DFT results

tetragonal Bi3 O2 Sr7 (space group No. 139) by DFT (r2SCAN) → cell volume per atom 30.3 Å^3/atom
orthorhombic Ba2 Cd1 P2 (space group No. 36) by DFT (r2SCAN) → bulk modulus B 41 GPa
Ti4InN (space group Cmcm) by DFT (r2SCAN) → density 5.81 g/cm^3, decomposition energy (negative if stable) 66 meV/atom, atomization energy per atom 5.12 eV/atom, density of states at the Fermi level 0.60 per eV per atom
monoclinic Al6 W1 Zr1 (space group No. 12) by DFT (r2SCAN) (remark: 74% if the elements aren't told apart) → fraction of the Wulff shape covered by the predominant {hkl} family 37 %
trigonal Al2 Mg2 S3 Te2 (space group No. 164) by DFT (r2SCAN) → density 3.40 g/cm^3, decomposition energy (negative if stable) 32 meV/atom, atomization energy per atom 3.83 eV/atom
Ni2GaS3 (space group Pnma), neutral S vacancy, S-rich by DFT (r2SCAN) → defect formation enthalpy ΔH$_f$ 2.69 eV
tetragonal B1 Ru1 Sr1 (space group No. 129) by r²SCAN+rVV10 → bulk modulus B 44 GPa
orthorhombic Na2 O4 Pd3 (space group No. 71) by DD-r²SCANH with spin-orbit coupling → theoretical energy gap 1.75 eV
Tl (space group P63/mmc), (11-23) surface by r²SCAN+rVV10 → electron work function 3.69 eV; vs experiment: Tl (α, P63/mmc): work function 3.81 eV (polycrystal, 298 K, photoemission)
Y$_2$Cr$_2$O$_7$ pyrochlore by DFT (r2SCAN) → total magnetic moment per atom 0.36 μ_B/atom
monoclinic Si4 V3 Zr2 (space group No. 14), (11$\bar{3}$) surface by DFT (r2SCAN) → electron work function 4.04 eV
cubic copper(I) oxide (Cu$_2$O) (space group No. 224) by DFT (r2SCAN) → rigidity modulus 8 GPa, Young's modulus (Y) 22 GPa; vs experiment: shear modulus 10.3 GPa (single crystal, ultrasonic), Young's modulus 30.12 GPa (cuprite)
stannite copper cadmium germanium selenide (space group No. 121), neutral vacancy on the Cu sublattice by DFT (r2SCAN) → net moment change per monovacancy (ΔM$_{vac}$) 0.00 μB
Ca3Pd2Cu (space group Pnma), (101) surface by DFT (r2SCAN) → surface formation energy 0.64 J/m2
hexagonal Al3 Ru1 Sc2 (space group No. 194), (21$\bar{3}$0) surface by DFT (r2SCAN) → surface formation energy 1.62 J/m2
monoclinic P3 W2 (space group No. 12) by DFT (r2SCAN) → equilibrium crystal shape (ECS) elongation 1.05, equilibrium crystal shape (ECS) flatness 1.301, fraction of the Wulff shape covered by the predominant {hkl} family 41 %, Wulff-averaged surface energy 1.40 J/m2, E$_{form}$ (5 nm NP) -0.212 eV/atom, sphericity of the Wulff shape 0.88
monoclinic Ca2 Hg1 Se3 (space group No. 9) by the RPA on the rivals' mixture (on r²SCAN's orbitals) → ΔE$_{RPA}$ relative to the competing phase mixture 270 meV/atom
monoclinic Ag2 Al2 S3 Se1 (space group No. 5), Al-site Cd by r²SCAN, against HSE06's band edges → donor level below the CBM 2.64 eV, acceptor transition level relative to the valence band maximum 0.30 eV, depth ΔE of the deepest defect level from the closer of E$_c$ and E$_v$ 0.30 eV
AlB2-type tantalum diboride (space group No. 191) by DFT (r2SCAN) → r2SCAN full-QHA average linear CTE at 300 K 7.5 ppm/°C, degree of cancellation of the positive thermal expansivity contribution by negative-γ phonon modes at T = 300 K (r2SCAN meta-GGA) 0.00 %; vs experiment: linear thermal expansion coefficient 8.4 10⁻⁶/K (293 to 1923 K)
rhombohedral Sc4 Se1 Te2 (space group No. 166), (10$\bar{1}$7) surface by RPBE (remark: on (10−17), next to Sc) → DFT-RPBE H$_2$ dissociation barrier starting from the gas-phase molecule 0.06 eV, E$_{TS}$ for H$_2$ dissociation in RPBE 0.06 eV, E$_{ads}$(dissociated H$_2$, adjacent fragments, RPBE) -1.85 eV
monoclinic manganese(III) arsenate (MnAsO$_4$) (space group No. 14) by r²SCAN+U → cell volume per atom 12.0 Å^3/atom; vs experiment: volume 11.89 Å³/atom (293 K, diffraction)
orthorhombic Cl5 La1 Tl2 (space group No. 62) by hybrid DFT (HSE06) → enthalpy of formation -1.89 eV/atom
monoclinic F4 Mn1 Na1 (space group No. 14) by DFT (r2SCAN) → enthalpy of formation -2.97 eV/atom
Mg7PdV8O16 (space group P-1) by hybrid DFT (HSE06) → theoretical energy gap 1.61 eV